First-principles data

ordered Mg0.5Zn0.5Se in P3m1
functional: PBE
atomic volume: 25.3 A^3/atom

Ag
functional: EAM (force field)
atomic volume: 17.1 A^3/atom
measured: volume = 16.87 Å³/atom (diffraction)

La2 Mg1 O6 Ti1 in P4/mmm
functional: PBEsol
atomic volume: 11.8 A^3/atom
measured: La2 Mg1 O6 Ti1 (P21/c): volume = 12.10 Å³/atom (diffraction)

Al1 Ga1 In2 O6 in Cm, (001)-plane biaxial strain: +2%
functional: SevenNet-0 (machine-learned potential)
atomic volume: 12.6 A^3/atom

Ge3 Si2 Sn1 in C222, (001)-plane biaxial strain: +2%
functional: PBEsol
atomic volume: 24.1 A^3/atom

A-type Y2O3 in P-3m1
functional: PBE
atomic volume: 13.7 A^3/atom
measured: Y2O3 (Ia-3): volume = 15.07 Å³/atom (298 K, diffraction)

GeSi3O8 in R3m
functional: PBEsol
atomic volume: 18.2 A^3/atom

TaVO5 in P2/m
functional: PBE
atomic volume: 13.1 A^3/atom
measured: TaVO5 (Pnma): volume = 16.19 Å³/atom (diffraction)

ordered In0.5Al0.5N in Cm, under uniaxial strain of +1.2% in the [010] direction
functional: PET-OMAD-S+D3(BJ) (machine-learned potential)
atomic volume: 12.7 A^3/atom

Hf1 O6 Pb2 Zr1 in R3m, under uniaxial strain of +1.6% in the [0001] direction
functional: PBE
atomic volume: 15.0 A^3/atom

tausonite (SrTiO3), (111)-plane biaxial strain: -3%
functional: rigid-ion Morse (force field)
atomic volume: 11.5 A^3/atom
measured: unstrained SrTiO3 (Pm-3m): volume = 11.85 Å³/atom (diffraction)

defect chalcopyrite CdGa2Se4
functional: PET-OMat-S+D3(BJ) (machine-learned potential)
atomic volume: 25.6 A^3/atom
measured: volume = 25.28 Å³/atom (diffraction)